[HSEsol] monoclinic ordered SnS₁.₅Se₀.₅ [Pm], 2D sheet, thickness 1 layer: theoretical smallest direct gap = 1.836 eV
[GGA-PBE] orthorhombic WTiO₄(100) [Imm2], slab thickness = 6.0 Å (remark: doubtful: the gap is so narrow that the bands may be crossed or inverted): theoretical smallest direct gap = 0.114 eV
[GGA-PBEsol] monoclinic HfSe₂(001) [P2₁/c], slab thickness = 9.9 Å: theoretical smallest direct gap = 1.034 eV [experiment: bulk HfSe2 (1T, P-3m1): smallest direct gap = 2.02 eV (reflectivity)]
[HSE06@PBE] WMo3O12 [Amm2], sheet, 1 layer: theoretical smallest direct gap = 2.549 eV
[GGA-PBEsol] tetragonal Pb₃STe₂(100) [I4/mmm], slab thickness = 4.5 Å: theoretical smallest direct gap = 1.147 eV
[GGA-PBE] antifluorite K₂S(111), slab thickness = 12.7 Å: theoretical smallest direct gap = 2.283 eV
[PBE0@PBE] layered hexagonal AlN(101̄0), slab thickness = 14.3 Å: theoretical smallest direct gap = 3.756 eV [experiment: AlN (F-43m): smallest direct gap = 5.93 eV (film, spectroscopic ellipsometry)]
[DFT-LDA] LiCl [P63mc], (10-10) surface, 13.6 Å film: theoretical smallest direct gap = 5.462 eV [experiment: bulk LiCl (rock-salt, Fm-3m): band gap = 9.5 eV (approximate)]
[HSEsol] rock-salt ZnO(001), slab thickness = 4.3 Å: theoretical smallest direct gap = 3.770 eV [experiment: bulk ZnO (P63mc): band gap = 3.2 eV (300 K)]
[HSE06@PBE] monoclinic In₆Se₅S [Cm], 2D sheet, 2L: theoretical smallest direct gap = 1.754 eV
[HSE06@PBE] trirutile ZnSb₂O₆: theoretical smallest direct gap = 2.570 eV [experiment: band gap = 3.38 eV (tri-rutile, single crystal, optical absorption)]
[vdW-DF2] 1T-HfS₂ [P3̄m1], 2D sheet, thickness 1 layer: theoretical smallest direct gap = 1.996 eV
[HSE] trigonal CeOS [P3m1]: theoretical smallest direct gap = 1.056 eV
[GGA-PBEsol] SnBiSbTe4 [R3m], sheet, 1 layer: theoretical smallest direct gap = 0.869 eV
[GGA-PBEsol] Si₃N₄, (0001)-oriented film, ~7 Å thick, outermost N replaced by Sb: theoretical smallest direct gap = 1.538 eV
[DFT-LDA] 3R-WS2 [R3m], sheet, 1 layer: theoretical smallest direct gap = 1.990 eV [experiment: bulk WS2 (3R, R3m): smallest direct gap = 2.06 eV (77 K, A exciton transition energy, exciton binding not added)]
[HSE06@PBE] monoclinic InSe [C2/m], 2D sheet, 4L: theoretical smallest direct gap = 1.856 eV [experiment: bulk InSe (hexagonal layered): smallest direct gap = 1.4 eV]
[HSE06@PBE] trigonal K₂PtC₂(112̄0) [P3̄m1], slab thickness = 10.2 Å: theoretical smallest direct gap = 1.481 eV
[HSE06@PBE] rhombohedral ordered Ba₀.₅Sr₀.₅F₂(112̄0) [R3̄m], slab thickness = 8.6 Å: theoretical smallest direct gap = 7.461 eV
[DFT-LDA] MgCdSSe [P3m1], (11-20) surface, 8.4 Å film: theoretical smallest direct gap = 1.958 eV
[r2SCANh] monoclinic TaVO₅(010) [P2₁/m], slab thickness = 5.6 Å: theoretical smallest direct gap = 3.446 eV
[r²SCAN] rutile TiO₂(100), slab thickness = 4.6 Å: theoretical smallest direct gap = 3.637 eV [experiment: bulk TiO2 (rutile, P42/mnm): smallest direct gap = 3.2 eV]
[HSE06@PBE] rhombohedral ordered Ba₀.₅Sr₀.₅O(112̄0) [R3̄m], slab thickness = 3.8 Å: theoretical smallest direct gap = 3.227 eV
[GGA-PBE] monoclinic ordered AlP₀.₂As₀.₈(010) [Cm], slab thickness = 8.0 Å: theoretical smallest direct gap = 1.396 eV
[GGA-PBEsol] trigonal BaTlSiH(112̄0) [P3m1], slab thickness = 9.0 Å: theoretical smallest direct gap = 0.668 eV
[PBE+D3(BJ)] LiAgF4 [P21/c]: theoretical smallest direct gap = 1.764 eV
[HSE] trigonal TiSiC₂(112̄0) [P3m1], slab thickness = 8.0 Å: theoretical smallest direct gap = 1.628 eV
[GGA-PBE] monoclinic Ge₄S₂SeTe [Pm]: theoretical smallest direct gap = 0.266 eV
[HSE06@PBE] anatase-type ZrO₂: theoretical smallest direct gap = 6.129 eV [experiment: ZrO2 (monoclinic, P21/c): smallest direct gap = 5.3 eV (electron energy loss spectroscopy)]
[HSE] monoclinic ordered AlP₀.₇₅As₀.₂₅(010) [Cm], slab thickness = 5.9 Å: theoretical smallest direct gap = 0.990 eV
[HSE06@PBE] orthorhombic ordered GaP₀.₅As₀.₅(100) [Pmn2₁], slab thickness = 5.9 Å: theoretical smallest direct gap = 0.857 eV [experiment: GaP0.5As0.5 (alloy, F-43m): smallest direct gap = 2.04 eV (polycrystal, 1e+17 carriers per cm³, 300 K, electroreflectance)]
[HSE06@PBE] MgZnO2 [R-3m], (10-10) surface, 3.5 Å film: theoretical smallest direct gap = 2.951 eV [experiment: MgZnO2 (alloy, P63mc): band gap = 4.5 eV (film)]